Simulation summary

Within HSE06, Ti2FeIr2PtAl2 (P-4m2, No. 115) is found to have a calculated E_gap of 0.00 eV.
TlAlPAs (Cc, No. 9) was studied in TM, where its ΔEf equals -0.10 eV/atom.
Within PBEsol, BeZnTeSe (Cc) is found to have an orientationally averaged effective hole mass (harmonic average) of 0.276 m_0, an arithmetic mean of the Voigt and Reuss shear moduli of 35.02 GPa, a Young's modulus (Voigt–Reuss–Hill average) of 88.57 GPa, a maximum zone-centre vibrational frequency of the computational cell of 499.4 cm^-1, a mixing enthalpy with respect to I-42d BeZnTe2 and I-42d BeZnSe2 of 17.14 meV per atom and a νH of 0.264.
Within PBEsol, ScAgGa (P-6m2, No. 187) (-0.75% uniaxial strain along [1-100]) (remark: without LO-TO splitting) is found to have an ω_max(Γ) of 220 cm^-1.
Within r2SCAN, Cu2HgSnSe2Te2 (Fmm2, No. 42) (+1% uniaxial strain along [010]) is found to have a volume per atom of 27.5 Å³/atom.
Within SevenNet-l3i5 (machine-learned potential), CsAgO2 (C2/c, No. 15) is found to have a min. optical phonon freq. at Γ (imag. as negative) of 46.25 cm^-1.
Within MS-B86bl, Ca2BN2I (R-3m, No. 166) is found to have a calculated lowest direct bandgap of 3.416 eV.
AlBNP (Pmc2_1, No. 26) (+3% biaxial strain in the (100) plane) was studied in PBE0, where its calculated lowest direct bandgap equals 2.483 eV.
Mn2WCo3Pt3Ni3 (P-1, No. 2) was studied in PBEsol, where its density of states within about 0.4 eV of the Fermi energy equals 0.968 states/eV per atom, its spin polarization near the Fermi level equals 8.98 %, its arithmetic mean of the Voigt and Reuss shear moduli equals 126.7 GPa, its Young's modulus (Voigt–Reuss–Hill average) equals 322.9 GPa, its maximum zone-centre vibrational frequency of the computational cell equals 279.2 cm^-1 and its maximum site-projected spin moment equals 3.261 Bohr magnetons.
BaCu2TiS3Se (P1, No. 1) was studied in PET-OMat-S (machine-learned potential), where its volume per atom equals 23.8 Å³/atom.
Within HSE06, TaNb2VN4 (P3m1, No. 156) (remark: doubtful: it includes the strain energy of another functional's geometry) is found to have a ΔEf of -1.24 eV/atom.
Lu2Hf2O7 (lutetium hafnate) (C2/m, No. 12) was studied in r2SCAN, where its min. optical phonon freq. at Γ (imag. as negative) equals 58.70 cm^-1.
Within HSEsol, HfS (hafnium monosulfide) (P6_3/mmc, No. 194) is found to have a density of states within about 0.2 eV of the Fermi energy of 0.270 states/eV per atom and an average Fermi velocity of 5.109 10⁵ m/s.
Within GAM, KInSi (P-6m2, No. 187) is found to have an elastic stiffness c13 of 1.30 GPa, an elastic stiffness c33 of 32.74 GPa, an elastic stiffness c44 of 7.15 GPa, a νH of 0.229, a longitudinal sound velocity vl (polycrystalline) of 3.985 km s⁻¹ and a shear sound speed (polycrystalline) of 2.361 km s⁻¹.
CaAg5Mg (I-4m2, No. 119) was studied in HSE12s, where its volume per atom equals 20.6 Å³/atom.
SiGe (Imm2) (-0.8% biaxial strain in the (001) plane) was studied in r2SCAN (remark: without LO-TO splitting), where its ω_max(Γ) equals 476 cm^-1. Measurements on Si0.5Ge0.5 (diamond-type random alloy, Fd-3m) find a highest zone-centre phonon of 490 cm⁻¹ (film, 300 K, Raman scattering).
Within SCAN, YScInN3 (P3m1, No. 156) (-3% biaxial strain in the (0001) plane, other dimensions held) is found to have a calculated E_gap of 1.35 eV.
Hf2GaO (Cm, No. 8) was studied in PBEsol, where its density of states within about 0.4 eV of the Fermi energy equals 0.621 states/eV per atom.
Within LDA, FeIr3Rh (Cm) (remark: not the ground state) is found to have a magnetization M of 0.50 μB per atom.
CaMn2As2 (P-3m1, No. 164) (+1% biaxial strain in the (0001) plane) was studied in r2SCAN (remark: not the ground state), where its a-axis length equals 4.328 angstrom, its unit-cell edge length c equals 7.024 angstrom, its volumetric mass density equals 4.369 g/cm³, its average nearest-neighbor distance equals 2.711 angstrom, its minimum first-shell distance around Mn equals 2.621 angstrom and its distance from manganese to the furthest atom in its first coordination sphere equals 2.666 angstrom. In experiments on unstrained CaMn2As2 (trigonal CaAl2Si2-type, P-3m1), a = 4.238, c = 7.033 Å (300 K, hexagonal setting, powder XRD Rietveld).
Within HSEsol, LuRuZn2 (I4/mmm, No. 139) is found to have a density of states within about 0.2 eV of the Fermi energy of 0.289 states/eV per atom and an average Fermi velocity of 7.692 10⁵ m/s.
HgSn2Se2Te (P3m1) (on the lattice of PbSn2Se2Te) was studied in BEEF-vdW (remark: doubtful: a control may not isolate what it is meant to, or may not be quite as described), where its calculated lowest direct bandgap equals 0.786 eV.
LiMoOsIn (F-43m) was studied in PET-MAD-S 1.6 (machine-learned potential), where its longitudinal sound velocity vl (polycrystalline) equals 4.489 km s⁻¹, its shear sound speed (polycrystalline) equals 1.941 km s⁻¹ and its elastic Debye temperature θD equals 262.9 K.
Within r2SCAN, AlNbO4 (aluminum niobate) (I-4m2, No. 119) (remark: doubtful) is found to have a me* of 0.57 m_0.
Within PBEsol, Cs2TiF4Cl2 (C2/m, No. 12) (-0.8% biaxial strain in the (001) plane) (remark: doubtful) is found to have a volume per atom of 26.2 Å³/atom.
Within PET-OMAD-S (machine-learned potential), SnAgGe (F-43m) (remark: without LO-TO splitting) is found to have an ω_max(Γ) of 134 cm^-1.
Within DD-PBE0, BaBeSiO4 (Cm, No. 8) is found to have a calculated E_gap of 7.85 eV.
zincblende boron phosphide (-1.2% uniaxial strain along [001]) was studied in r²SCANh, where its calculated lowest direct bandgap equals 4.104 eV, its elastic strain energy equals 1.875 meV per atom and its stress along the uniaxial loading direction (positive for tension) equals -4.147 GPa. When BP (F-43m) is measured, the smallest direct gap is 4.25 eV (film, photo- and electroreflectance).
Within WC, ScPtAs (F-43m, No. 216) (remark: without LO-TO splitting) is found to have an ω_max(Γ) of 242 cm^-1.
Within HSE06, Ba2SrMn2O8 (R-3m, No. 166) (+0.75% biaxial strain in the (0001) plane) is found to have a calculated E_gap of 3.40 eV.
Within PBEsol, YMn2SiP (I4mm) is found to have an elastic stiffness c13 of 108.0 GPa, an elastic stiffness c33 of 228.4 GPa, an elastic stiffness c44 of 109.0 GPa, a maximum site-projected spin moment of 1.611 Bohr magnetons, a νH of 0.263 and a longitudinal sound velocity vl (polycrystalline) of 6.840 km s⁻¹.
Within PET-OMAD-S (machine-learned potential), TaNbCu3Al3 (P4mm) (-3% biaxial strain in the (001) plane) (remark: without LO-TO splitting) is found to have an ω_max(Γ) of 383 cm^-1.